Simulation summary

With r²SCAN+U, we obtain for Li2Mn3F8 in P4_332 a volume of 12.2 Å³ per atom.
Calculations on Mn3GeC in Pm-3m with r²SCAN yield a volume of 12.8 Å³ per atom. When Mn3GeC (I4/mcm) is measured, the volume is 11.68 Å³/atom (diffraction).
With r²SCAN, we obtain for LaRhGe in P4/nmm a volume of 22.0 Å³ per atom.
With r²SCAN, we obtain for Ba2Pd5Sn3 in Ibam a volume of 23.5 Å³ per atom.
Calculations on Sr5Tl3 in I4/mcm with r²SCAN+rVV10 yield a volume of 38.5 Å³ per atom.
With r²SCAN, we obtain for GaAlP2 in P-4m2 a volume of 20.4 Å³ per atom.
Calculations on diyttrium carbide electride with r²SCAN yield a volume of 23.2 Å³ per atom. Measurements on it find a volume of 22.71 Å³/atom (diffraction).
With r²SCAN, we obtain for PbPtS in P213 a volume of 20.5 Å³ per atom.
Calculations on α-KNO3 in Pnma with r²SCAN+rVV10 yield a volume of 14.9 Å³ per atom. Experimentally, it has a volume of 15.96 Å³/atom (298 K, diffraction).
With r²SCAN, we obtain for YAG (yttrium aluminum garnet) a volume of 10.8 Å³ per atom. Measurements on it find a volume of 10.77 Å³/atom (293 K, diffraction).
Calculations on LaBi16Sc15O48 in R3 with r²SCANh yield a volume of 14.0 Å³ per atom.
With HSEsol, we obtain for Tl24Mg3ZnCl32 in Pm-3m a volume of 32.8 Å³ per atom.
Calculations on Mg8Ir7VF48 in R-3 with r²SCAN yield a volume of 12.4 Å³ per atom.
Calculations on SrMg5Au2 in Immm with r²SCAN yield a volume of 23.7 Å³ per atom.
With r²SCAN, we obtain for manganese metal (Mn) in P4_132 a volume of 14.3 Å³ per atom. As measured, it has a volume of 12.59 Å³/atom (diffraction).
With r²SCAN, we obtain for Bi7InSb8O32 in C2 a volume of 13.3 Å³ per atom.
With r²SCAN, we obtain for ZrTa9Si6 in Amm2 (no spin) a volume of 16.2 Å³ per atom.
Calculations on Nb7Co6 in R-3m with r²SCAN yield a volume of 14.4 Å³ per atom.
With r²SCANh, we obtain for Cd8Ga8P8OS7 in P1 a volume of 21.8 Å³ per atom.
With r²SCAN, we obtain for CaPtAl6 in P4/mmm a volume of 19.4 Å³ per atom.
Calculations on Bi2Ta3S6 in P6_3/mcm with r²SCAN yield a volume of 22.7 Å³ per atom.
With r²SCAN, we obtain for GdWO4Cl in C2/m a volume of 17.9 Å³ per atom.
With r²SCAN, we obtain for Ta4Co5 in I4/mmm a volume of 13.8 Å³ per atom.
Calculations on Cu2CdSiSe4 in I-42m with r²SCAN+rVV10 yield a volume of 22.1 Å³ per atom.